Simulation summary

## tetragonal YNiSnSb in I-42d, No. 122
DFT-PBE results
a: 4.468 Å
c: 38.38 Å

## trigonal CoAl<sub>2</sub> in P-3m1, No. 164
DFT-PBEsol results
a: 2.759 Å
c: 6.063 Å
volumetric mass density: 4.691 g cm⁻³
⟨d<sub>NN</sub>⟩: 2.428 Å

## VSn2S5Se in P3m1, -2.4% uniaxial strain along [1-100]
rev-vdW-DF2 results
a: 3.527 Å
c: 17.66 Å
volumetric mass density: 4.533 g cm⁻³
⟨d<sub>NN</sub>⟩: 2.506 Å
shortest Sn–neighbor distance in the first coordination shell: 2.542 Å
distance from Sn to its farthest first-shell neighbor: 2.569 Å

## tetragonal Ag<sub>2</sub>PbSnSe<sub>4</sub> in I-4, No. 82
DFT-PBE results
a: 6.249 Å
c: 12.87 Å
volumetric mass density: 5.667 g cm⁻³
⟨d<sub>NN</sub>⟩: 2.670 Å
shortest Se–neighbor distance in the first coordination shell: 2.600 Å
distance from Se to its farthest first-shell neighbor: 2.971 Å

## monoclinic SiO<sub>2</sub> in C2, No. 5, +1% (001) biaxial strain
DFT-PBE results
a: 7.740 Å
unit-cell parameter b: 12.19 Å
c: 4.943 Å
volumetric mass density: 1.877 g cm⁻³
⟨d<sub>NN</sub>⟩: 1.630 Å
shortest O–neighbor distance in the first coordination shell: 1.620 Å
experiment: unstrained SiO2 (hexagonal quartz-like): density 2.65 g/cm³

## orthorhombic Sr<sub>2</sub>Mn<sub>3</sub>Ge<sub>5</sub> in Ibam, No. 72
DFT-PBE results
a: 10.32 Å
unit-cell parameter b: 12.63 Å
c: 6.119 Å

## In2GaSbAs2 in Imm2
DFT-PBEsol results
a: 4.316 Å
unit-cell parameter b: 12.87 Å
c: 6.108 Å
volumetric mass density: 5.588 g cm⁻³
⟨d<sub>NN</sub>⟩: 2.550 Å

## NiAs-type TiSe
DFT-PBE results
a: 3.418 Å
c: 6.820 Å
volumetric mass density: 6.104 g cm⁻³
⟨d<sub>NN</sub>⟩: 2.608 Å
experiment: a = 3.572, c = 6.205 Å (NiAs type)

## orthorhombic ScGeSbTe<sub>4</sub> in Cmme, No. 67
DFT-PBE results
a: 8.463 Å
unit-cell parameter b: 11.83 Å
c: 8.593 Å
volumetric mass density: 5.789 g cm⁻³
⟨d<sub>NN</sub>⟩: 2.968 Å
shortest Sc–neighbor distance in the first coordination shell: 2.958 Å

## cubic Ti<sub>2</sub>AlN<sub>4</sub> in Fd-3m, No. 227, at 9 GPa
DFT-PBEsol results
a: 8.258 Å
volumetric mass density: 4.216 g cm⁻³
⟨d<sub>NN</sub>⟩: 1.913 Å
avg. 1NN shell distance (N site): 1.871 Å

## LuVSi2 in Cmmm
DFT-PBE results
a: 5.358 Å
unit-cell parameter b: 18.38 Å
c: 8.191 Å

## orthorhombic MgGe<sub>2</sub>O<sub>5</sub> in Cmcm, No. 63, at 5 GPa
DFT-PBEsol results
a: 3.601 Å
unit-cell parameter b: 9.623 Å
c: 9.621 Å
volumetric mass density: 4.971 g cm⁻³
⟨d<sub>NN</sub>⟩: 1.853 Å
avg. NN distance at the Ge site (6 neighbors): 1.912 Å

## rhombohedral FePdSi<sub>4</sub> in R-3m, No. 166, -0.75% (0001) biaxial strain
DFT (r2SCAN) results
a: 3.722 Å
c: 21.05 Å
volumetric mass density: 5.417 g cm⁻³
⟨d<sub>NN</sub>⟩: 2.300 Å
shortest Si–neighbor distance in the first coordination shell: 2.227 Å
distance from Si to its farthest first-shell neighbor: 2.729 Å

## orthorhombic ordered Zn<sub>0.5</sub>Cd<sub>0.5</sub>Se<sub>0.5</sub>Te<sub>0.5</sub> in Pmm2, No. 25, uniaxially strained by +1% along [010]
DFT-PBEsol results
a: 4.269 Å
unit-cell parameter b: 4.328 Å
c: 18.14 Å
volumetric mass density: 5.714 g cm⁻³
⟨d<sub>NN</sub>⟩: 2.587 Å
shortest Se–neighbor distance in the first coordination shell: 2.496 Å

## monoclinic KCrSnO<sub>4</sub> in Cc, No. 9
PBE+U results
a: 5.938 Å
unit-cell parameter b: 9.367 Å
c: 9.240 Å
lattice angle β of the conventional cell: 92.90 degrees

## hexagonal V<sub>3</sub>Pb in P6<sub>3</sub>/mmc, No. 194, -1% (0001) biaxial strain
DFT (r2SCAN) results
a: 5.673 Å
c: 4.560 Å
volumetric mass density: 9.408 g cm⁻³
⟨d<sub>NN</sub>⟩: 2.579 Å
shortest V–neighbor distance in the first coordination shell: 2.491 Å
distance from V to its farthest first-shell neighbor: 3.182 Å

## trigonal MgZnAsF in P3m1, No. 156, at 6 GPa
DFT-PBEsol results
a: 4.358 Å
c: 4.444 Å
volumetric mass density: 4.171 g cm⁻³
⟨d<sub>NN</sub>⟩: 2.157 Å
shortest F–neighbor distance in the first coordination shell: 2.095 Å
distance from F to its farthest first-shell neighbor: 2.095 Å

## BaB2S4 in Cc, -1.2% biaxial strain in the (100) plane
DFT-PBEsol results
a: 6.716 Å
unit-cell parameter b: 15.42 Å
c: 5.927 Å
volumetric mass density: 3.324 g cm⁻³
⟨d<sub>NN</sub>⟩: 2.022 Å
shortest Ba–neighbor distance in the first coordination shell: 3.163 Å
experiment: BaB2S4 (Cc): a = 6.646, b = 15.7, c = 6.031 Å (diffraction structure determination, on the paper's own axes)

## orthorhombic ordered CrP<sub>0.5</sub>As<sub>0.5</sub> in Pmn2<sub>1</sub>, No. 31, uniaxially strained by +1% along [010]
DFT-PBE results
a: 3.132 Å
unit-cell parameter b: 5.590 Å
c: 6.083 Å
volumetric mass density: 6.545 g cm⁻³
⟨d<sub>NN</sub>⟩: 2.341 Å
shortest P–neighbor distance in the first coordination shell: 2.299 Å

## Ba₂CoO₆Ta in P4/mmm, at 12 GPa
DFT-PBEsol results
a: 3.933 Å
c: 7.703 Å
volumetric mass density: 8.506 g cm⁻³
⟨d<sub>NN</sub>⟩: 2.078 Å
avg. NN distance at the Co site (6 neighbors): 1.948 Å

## cubic V<sub>6</sub>Pt<sub>7</sub>Ga<sub>8</sub>Al<sub>8</sub> in Fm-3m, No. 225
DFT-PBE results
a: 12.19 Å

## monoclinic ordered Ta<sub>0.25</sub>Nb<sub>0.75</sub>P in C2, No. 5, +3% (010) biaxial strain
DFT-PBEsol results
a: 4.833 Å
unit-cell parameter b: 11.00 Å
c: 4.833 Å
volumetric mass density: 7.547 g cm⁻³
⟨d<sub>NN</sub>⟩: 2.531 Å
shortest Nb–neighbor distance in the first coordination shell: 2.530 Å

## hexagonal Pd<sub>2</sub>Ge in P6<sub>3</sub>/mmc, No. 194, at 7.5 GPa
DFT-PBEsol results
a: 4.230 Å
c: 5.456 Å
volumetric mass density: 11.22 g cm⁻³
⟨d<sub>NN</sub>⟩: 2.537 Å
shortest Ge–neighbor distance in the first coordination shell: 2.442 Å
distance from Ge to its farthest first-shell neighbor: 2.797 Å
experiment: Pd2Ge (Fe2P type, P-62m) at ambient pressure: density 10.69 g/cm³ (X-ray density)

## rhombohedral ordered Sn<sub>0.25</sub>Si<sub>0.25</sub>Ge<sub>0.5</sub> in R3m, No. 160
DFT-PBE results
a: 4.173 Å
c: 20.53 Å
volumetric mass density: 4.699 g cm⁻³
⟨d<sub>NN</sub>⟩: 2.490 Å

## trigonal TaMo<sub>2</sub>CrN<sub>4</sub> in P3m1, No. 156, at 9 GPa
DFT-PBEsol results
remark: doubtful
a: 2.815 Å
c: 10.94 Å
volumetric mass density: 10.64 g cm⁻³
⟨d<sub>NN</sub>⟩: 2.107 Å
shortest Mo–neighbor distance in the first coordination shell: 2.116 Å
distance from Mo to its farthest first-shell neighbor: 2.187 Å

## orthorhombic MgSO<sub>4</sub> in Cmcm, No. 63, uniaxially strained by +1.6% along [010]
DFT-PBEsol results
a: 5.156 Å
unit-cell parameter b: 8.036 Å
c: 6.463 Å
volumetric mass density: 2.985 g cm⁻³
⟨d<sub>NN</sub>⟩: 1.570 Å
shortest O–neighbor distance in the first coordination shell: 1.460 Å
experiment: MgSO4 (Cmcm): a = 5.175, b = 7.876, c = 6.495 Å (300 K, diffraction, on the paper's own axes); unstrained MgSO4 (orthorhombic, Cmcm): density 2.96 g/cm³

## Ti<sub>4</sub>AlN<sub>3</sub> MAX phase, -0.8% (0001) biaxial strain
DFT-PBEsol results
a: 2.942 Å
c: 23.37 Å
volumetric mass density: 4.939 g cm⁻³
⟨d<sub>NN</sub>⟩: 2.159 Å
shortest Ti–neighbor distance in the first coordination shell: 2.044 Å
distance from Ti to its farthest first-shell neighbor: 2.113 Å
experiment: unstrained Ti4AlN3 (P63/mmc): a = 2.99, c = 23.37 Å; unstrained Ti4AlN3 (hexagonal, P63/mmc): density 4.76 g/cm³ (calculated from lattice parameters)

## Li4CoCuIn2 in R3m
DFT-PBEsol results
a: 4.346 Å
c: 21.50 Å
volumetric mass density: 5.381 g cm⁻³
⟨d<sub>NN</sub>⟩: 2.634 Å
shortest In–neighbor distance in the first coordination shell: 2.604 Å
distance from In to its farthest first-shell neighbor: 3.132 Å

## trigonal ordered Cd<sub>0.5</sub>Zn<sub>0.5</sub>S<sub>0.5</sub>Se<sub>0.5</sub> in P3m1, No. 156, at 6 GPa
DFT-PBEsol results
a: 3.881 Å
c: 6.596 Å
volumetric mass density: 5.575 g cm⁻³
⟨d<sub>NN</sub>⟩: 2.366 Å
shortest Cd–neighbor distance in the first coordination shell: 2.435 Å
distance from Cd to its farthest first-shell neighbor: 2.522 Å

## SnGeSi2O8 in P1, +1.5% biaxial strain in the (001) plane
DFT (r2SCAN) results
a: 5.203 Å
unit-cell parameter b: 5.286 Å
c: 9.052 Å
volumetric mass density: 3.040 g cm⁻³
⟨d<sub>NN</sub>⟩: 1.687 Å
shortest Ge–neighbor distance in the first coordination shell: 1.739 Å

## hexagonal BaHfNi<sub>4</sub>Al<sub>6</sub> in P6/mmm, No. 191, +1.2% (0001) biaxial strain
DFT-PBEsol results
a: 5.335 Å
c: 7.865 Å
volumetric mass density: 6.103 g cm⁻³
⟨d<sub>NN</sub>⟩: 2.571 Å
shortest Al–neighbor distance in the first coordination shell: 2.449 Å
distance from Al to its farthest first-shell neighbor: 2.667 Å

## In5GaP6 in P-4m2, -1% uniaxial strain along [001]
DFT-PBEsol results
a: 4.114 Å
c: 17.25 Å
volumetric mass density: 4.719 g cm⁻³
⟨d<sub>NN</sub>⟩: 2.499 Å
shortest Ga–neighbor distance in the first coordination shell: 2.407 Å
distance from Ga to its farthest first-shell neighbor: 2.407 Å